First-principles data

DFT (PBE) gives monoclinic Na$_{2}$Cr$_{2}$SiO$_{6}$ [Cm] an atomic volume of 10.8 A^3/atom.
r²SCAN+U gives Mn3Fe2O8 [C2/m] an atomic volume of 10.8 A^3/atom.
r²SCAN+U predicts that tetragonal NiFeF$_{6}$ [P4/mmm] has an atomic volume of 13.6 A^3/atom.
DFT (r2SCAN) predicts that tetragonal UTc$_{2}$Si$_{2}$ [I4/mmm] has an atomic volume of 17.0 A^3/atom.
r²SCAN+U+rVV10 predicts that CoNbBr6 [P1] has an atomic volume of 28.9 A^3/atom.
DFT (r2SCAN) predicts that monoclinic SrV$_{2}$O$_{6}$ [C2/m] has an atomic volume of 15.4 A^3/atom. As measured, SrV2O6 (Pnma) has a volume of 12.49 Å³/atom (diffraction).
DFT (r2SCAN) predicts that orthorhombic CsH [Cmme] has an atomic volume of 41.7 A^3/atom. Experiment gives CsH (Fm-3m) a volume of 32.40 Å³/atom (diffraction).
DFT (r2SCAN) predicts that Lu3O4Cl [Cmcm] has an atomic volume of 15.9 A^3/atom.
DFT (PBE) gives rhombohedral LiAl$_{2}$B$_{2}$ [R$\bar{3}$m] an atomic volume of 12.2 A^3/atom.
DFT (r2SCAN) predicts that orthorhombic BrF$_{3}$ [Cmc2$_{1}$] has an atomic volume of 16.0 A^3/atom. In experiments on BrF3 (Cmc21), the volume is 16.07 Å³/atom (diffraction).
DFT (r2SCAN) predicts that YPtZn2 [Cmcm] has an atomic volume of 18.3 A^3/atom.
DFT (r2SCAN) gives cubic Rb$_{2}$SeCl$_{6}$ [Fm$\bar{3}$m] an atomic volume of 28.4 A^3/atom. As measured, Rb2SeCl6 (Fm-3m) has a volume of 27.59 Å³/atom (diffraction).